Computed values

Task: estimate the PET-OMat-S (machine-learned potential) result for ordered Sr3.5Ca0.5InBi in Fmm2, no. 42.
Answer: shear modulus (Hill average) 10.65 GPa, Young's modulus (Hill average) 27.49 GPa, highest zone-centre vibration of the computed cell 162.5 cm⁻¹, energy of mixing from Ca4InBi and Sr4InBi in the P4mm structure -10.88 meV/atom, Poisson's ratio (Hill average) 0.290 and longitudinal speed of sound in a polycrystal 2.844 km/s

Q: What does GGA-PBEsol give for the (010) surface of cotunnite-type CaH2 in Pnma (3.6 Å film)?
A: The electron affinity is 2.02 eV.

Task: estimate the MACE-MPA-0 (machine-learned potential) result for ordered Sn0.5Si0.5O2 in P2, no. 3.
Answer: formation energy -2.22 eV per atom

Task: estimate the GGA-PBEsol result for the point defect In_{Sn} (next to 4 Sn) in ordered Sn0.5Ge0.5 in P3m1, no. 156 (1 out of 12).
Answer: lattice constant a 4.287 Å, lattice constant c 10.74 Å, mean distance from the doped site to its 4 nearest neighbours 2.745 Å and change in volume per atom -0.674 %

Task: estimate the LDA result for the (100) surface of MnGaSn in P4/nmm (10.1 Å film).
Answer: surface energy 1.31 J/m²

Task: estimate the HSE06 result for a 2D sheet of ordered TaVTe0.5Se3.5.
Answer: largest spin moment on one atom 1.817 μB

Task: estimate the GGA-PBE result for the (110) surface of Ti2ReRu in Fm-3m (8.8 Å film).
Answer: density of states within about 0.2 eV of the Fermi level 1.014 states/eV per atom

Q: What does SevenNet-l3i5+D3(BJ) (machine-learned potential) give for Hg3Zn3STe5 in P3m1, no. 156?
A: The formation energy is -0.24 eV per atom.

Q: What does RPBE give for ordered In0.5Ga0.5N in P-4m2, no. 115?
A: The volume is 14.4 Å³ per atom.

Q: What does r²SCAN give for the (11-20) surface of CuPt-ordered GaInAs2 in R3m (8.3 Å film)?
A: The mean distance to the nearest neighbour is 2.488 Å, the distance between the film's outermost nuclei is 7.071 Å and the shortest distance between two atoms is 2.430 Å.

Q: What does GGA-PBE give for the (11-20) surface of GaInAsSb in P3m1 (4.3 Å film)?
A: The ionization potential is 5.06 eV.

Task: estimate the optB88-vdW result for Nb substituting for W in WMoS4 in P-6m2 (1 in 4) (remark: doubtful: it includes the strain energy of another functional's geometry).
Answer: substitution energy -0.77 eV

Q: What does SCAN give for VAl in P4/mmm, no. 123?
A: The calculated band gap is 0.00 eV.

Task: estimate the LDA result for a 2D sheet of TiMoS4 in Cm, no. 8 (1 ML).
Answer: cleavage energy 0.42 J/m²

Task: estimate the GGA-PBE result for YSc2N3 in Cmcm.
Answer: volume 12.6 Å³ per atom

Q: What does HSE06@PBE give for a 2D sheet of alpha-tin monoselenide (1 ML)?
A: The calculated smallest direct gap is 1.454 eV.
When bulk SnSe (orthorhombic layered Pmcn, Pnma) is measured, the smallest direct gap is 1.05 eV (300 K, polarised white-light reflection/transmission).